First-principles data

Crystal, Space group, Case, experiment, Functional, Remark, Result
VAu, P4/nmm, on the lattice of TiAu, -, r2SCAN+rVV10, -, N(E) within ~0.2 eV of EF 0.694 states/eV per atom; mean Fermi velocity ⟨vF⟩ 3.645 10⁵ m/s; spin polarisation of the electronic states near the Fermi level 22.29 %; maximum local spin moment 0.956 μB
ordered Sn0.5Ge0.25Si0.25O2, Cmmm, -, -, PBEsol, -, average volume per atom 10 Å^3/atom
CdMnTe2, Pmm2, on the lattice of CdZnTe2, -, r2SCAN, -, maximum local spin moment 4.554 μB
CaGaIn5, P4/mmm, -, -, HSE06, -, N(E) within ~0.2 eV of EF 0.361 states/eV per atom
Zn2OS, I-42d, -2.4% biaxial strain in the (100) plane, -, HSE06, -, computed min. direct gap 2.576 eV
ZrPd3, Pm-3m, -, ZrPd3 (P63/mmc): volume 15.74 Å³/atom (diffraction), SCAN, -, average volume per atom 16 Å^3/atom
AuInSe2, R3m, -, -, PBEsol, -, N(E) within ~0.2 eV of EF 0.281 states/eV per atom; mean Fermi velocity ⟨vF⟩ 4.332 10⁵ m/s
C54 titanium disilicide, -, +1.2% uniaxial strain along [001], -, PBEsol, doubtful, strain-induced change in total energy 2.261 meV atom⁻¹
Ta3NbAl4, Pm, -, -, PBEsol, -, E_f -0.2 eV per atom
BaSr2InO, P4/mmm, -, -, SOGGA, -, average volume per atom 29 Å^3/atom
SnPbGe3Si3, Pm, -, -, HSE06, -, "highest Γ-point phonon frequency of the simulation cell 402.1 cm-1; E_mix (ref. Sn2Ge3Si3 and Pb2Ge3Si3, both Pm) -0.947 meV atom⁻¹"
Sn2O3, P21/c, -, -, HSE06, -, computed min. direct gap 2.303 eV
ordered RbK0.5Na0.5PtC2, Cm, -, -, HSE06, -, "E_mix (ref. RbKPtC2 and RbNaPtC2, both P3m1) -0.049 meV atom⁻¹"
Pb3ZnSe4, P4/mmm, -, -, HISS, -, effective mass of electrons 0.36 mₑ
manganese monogermanide, P6/mmm, on the lattice of MnSn, -, HISS, -, frequency of the lowest Γ-point optical mode (negative values denote imaginary frequencies) 51.52 cm-1
dolomite-type BaB2SnO6, -, -1.5% biaxial strain in the (0001) plane, -, r2SCAN, -, ε⊥ (normal to the (0001) plane) 2.318 %
GeSSe, I212121, -, -, M06-2X, -, computed min. direct gap 5.719 eV
manganese aluminium boride MAB phase, -, +1% biaxial strain in the (001) plane, -, BEEF-vdW, -, magnetization M 0.2 μ_B/atom
GaAl3As4, P-43m, -, "Ga0.25Al0.75As (alloy, F-43m): smallest direct gap 2.42 eV (300 K, Schottky barrier photoresponse)", WC, -, computed min. direct gap 1.196 eV
PbCdSnS3, P3m1, -, -, HSE06, -, computed bandgap 0.8 eV
MoPdNi2Ge2, P4mm, -, -, PBEsol, -, single-crystal elastic constant C33 318.3 GPa; single-crystal elastic constant C44 59.03 GPa; ν_VRH 0.358; longitudinal wave speed cL in a polycrystal 5.457 km s⁻¹; polycrystalline transverse sound velocity 2.563 km s⁻¹; elastic Debye temperature θD 362.0 K
Mg2Sb2SeS3I2, Cm, -, -, HSE06, doubtful: it includes the strain energy of another functional's geometry, "E_mix (ref. MgSbSe2I and MgSbS2I, both C2/m) 2.223 meV atom⁻¹"
W2Ta3, C2/m, on the lattice of Nb2Ta3, -, r2SCAN, -, computed bandgap 0.0 eV
indium(II) selenide, C2/m, -4.5% uniaxial strain along [001], -, vdW-DF2, -, average volume per atom 32 Å^3/atom